Calculated properties

formula  symmetry  system  functional  calculated smallest direct gap [eV]  lab value
CaF2  Fm-3m  -0.5% uniaxial strain along [001]  PBE0@PBE  10.27  unstrained CaF2 (Fm-3m): smallest direct gap = 12.1 eV (far-UV reflectance)
AlScO3  R3  -  HSEsol  6.259  -